{"compound": "Ni2Sc3", "space_group": "No. 2", "method": "r2SCAN", "rms group velocity of electrons at the Fermi energy [10⁵ m/s]": 1.38, "plasma frequency along the a axis [eV]": 1.80, "ω_p (E ∥ b) [eV]": 1.86, "intraband plasma frequency for c-axis polarisation [eV]": 1.83}
{"compound": "Ni2La3O7", "space_group": "No. 63", "method": "r2SCAN", "mass per unit volume [g cm⁻³]": 7.12, "energy above the convex hull of competing phases [meV/atom]": -3}
{"compound": "FeSrTeO6", "space_group": "No. 5", "method": "HSE06", "calculated minimum direct band gap [eV]": 2.25, "calculated band gap with SOC [eV]": 2.11, "mass per unit volume [g cm⁻³]": 4.96, "energy above the convex hull of competing phases [meV/atom]": 50}
{"compound": "SnBe7Mg8Te16", "space_group": "No. 82", "method": "HSEsol", "formation energy per atom [eV/atom]": -0.66}
{"compound": "GdAgTe2", "space_group": "P-421m", "method": "r²SCAN+rVV10", "highest magnetic moment on any atom [μB]": 7.02, "μ_0M [T]": 0.00, "energy by which FM order is favored over the best competing order [meV per magnetic atom]": -1}
{"compound": "MgGeP2", "space_group": "No. 122", "method": "r²SCAN+rVV10", "minimum surface energy among terminations of the (001) plane [J m-2]": 0.898}
{"compound": "Ge3Si", "space_group": "P-4m2", "system": "Ir on Si's site", "method": "the study of a defect (r²SCAN, against HSE06's band edges)", "formation energy of the defect with the Fermi level at mid-gap, under growth conditions that favour it [eV]": 2.48, "formation energy of the defect on its preferred site (Fermi level at midgap, most favourable chemical potentials) [eV]": 2.48}
{"compound": "C15 Ni2Hf", "system": "(311) face", "method": "r2SCAN", "r²SCAN adsorption energy E_ads of molecularly adsorbed NH3 [eV]": -1.44}
{"compound": "AlFeMn", "space_group": "No. 194", "method": "r2SCAN", "highest magnetic moment on any atom [μB]": 3.48, "μ_0M [T]": 1.73, "absolute DOS spin polarization at E_F [%]": 40, "energy by which FM order is favored over the best competing order [meV per magnetic atom]": 27}
{"compound": "Al4Fe8Tb", "space_group": "No. 139", "system": "(301) face", "method": "r2SCAN", "surface energy per unit area [J m-2]": 2.02}
{"compound": "Sn2Cd2As3P", "space_group": "No. 5", "method": "the study of doping limits (r²SCAN, against HSE06's band edges)", "n-type doping limit below the CBM [eV]": -0.78, "VBM-referenced Fermi energy at the hole-doping limit [eV]": -0.01}
{"compound": "V2NiO6", "space_group": "No. 12", "method": "r²SCAN+U", "formation energy per atom [eV/atom]": -2.10}
{"compound": "Tb2PbTe", "space_group": "I41/amd", "system": "neutral Te vacancy, Te-rich", "method": "r²SCANh", "ΔE_f [eV]": 4.60}
{"compound": "NbSrO3", "space_group": "No. 62", "method": "r²SCAN+rVV10", "atomic volume [Å³ per atom]": 13.0, "measured": "volume = 13.07 Å³/atom (diffraction)"}
{"compound": "V2SrO5", "space_group": "No. 59", "system": "Va_V (q = 0), in the vanadium-rich limit", "method": "r²SCAN+U", "ΔE_f [eV]": 6.04}
{"compound": "Hf2SnC MAX phase", "space_group": "P63/mmc", "method": "r2SCAN", "crystal elongation from the Wulff construction": 1.17, "ECS flatness": 1, "dominant facet family's share of the equilibrium crystal shape (ECS) area [%]": 42, "area-weighted mean surface energy from the Wulff construction [J m-2]": 1.816, "5 nm particle formation energy [eV/atom]": -0.582, "Wulff crystal sphericity": 0.94}